| compound | symmetry | system | functional | volume [Å³/atom] | measured |
|---|---|---|---|---|---|
| OsPdSb₆ (osmium palladium antimonide) | C2/m | - | r2SCAN+rVV10 | 25.5 | - |
| NbTe5 | Cmcm | - | optB86b-vdW | 31.0 | - |
| TlAgS (thallium silver sulfide) | Pnma | - | r2SCAN meta-GGA | 24.3 | - |
| Na₂ZnGeS₄ | I4̄ | - | r2SCAN meta-GGA | 22.7 | - |
| Ce₄Pd₃Sb₈ (cerium palladium antimonide) | P4̄m2 | - | r2SCAN meta-GGA | 26.1 | - |
| Y₂PS | I4₁/amd | no spin | r2SCAN+rVV10 | 21.8 | - |
| ZnInGaO₄ (zinc indium gallium oxide) | P2₁/m | - | HSE06 hybrid DFT | 11.7 | - |
| Ba₈Bi₁₅SbO₄₈ | P312 | - | r2SCAN meta-GGA | 17.4 | - |
| wurtzite ZnSe | P63mc | - | r2SCANh | 22.8 | volume = 22.39 Å³/atom (diffraction) |
| ZrBr₂Cl₂ | P2/c | - | r2SCAN+rVV10 | 30.2 | - |
| BeSiAsP | Cc | - | r2SCAN meta-GGA | 17.8 | - |
| LaEuMg4 | F-43m | - | r2SCAN+rVV10 | 28.4 | - |
| Cu₄P₃Se₄ | P1̄ | - | r2SCAN meta-GGA | 20.1 | - |
| Y₂BeC₂ (yttrium beryllium carbide) | I4/mmm | - | r2SCAN+rVV10 | 15.3 | - |
| beta1-Ni₃Si | - | - | r2SCAN meta-GGA | 10.4 | - |
| Ti₃Ni₇ intermetallic | C2/m | - | r2SCAN meta-GGA | 11.8 | - |
| NaGa₄ intermetallic | I4/mmm | - | r2SCAN+rVV10 | 19.3 | volume = 19.96 Å³/atom (diffraction) |
| Zn₂BeO₃ (zinc beryllium oxide) | Cmc2₁ | - | r2SCAN+rVV10 | 9.8 | - |
| Zr₂CoSi₂ (zirconium cobalt silicide) | C2/m | - | r2SCAN+rVV10 | 15.9 | - |
| Ba₂SrWO₆ (barium strontium tungsten oxide) | C2/m | - | r2SCAN+rVV10 | 15.7 | - |
| V₂Mo₂O₁₁ (vanadium molybdenum oxide) | R3̄m | - | r2SCAN+U | 14.1 | - |
| NaGeNbO₅ | P2₁/c | - | r2SCAN+rVV10 | 12.7 | volume = 12.87 Å³/atom (diffraction) |
| UV₂O₆ (uranium vanadium oxide) | P3̄1m | - | r2SCAN meta-GGA | 11.5 | - |
| Ba₄Nb₂WO₁₂ (barium niobium tungsten oxide) | R3m | - | r2SCAN meta-GGA | 14.3 | - |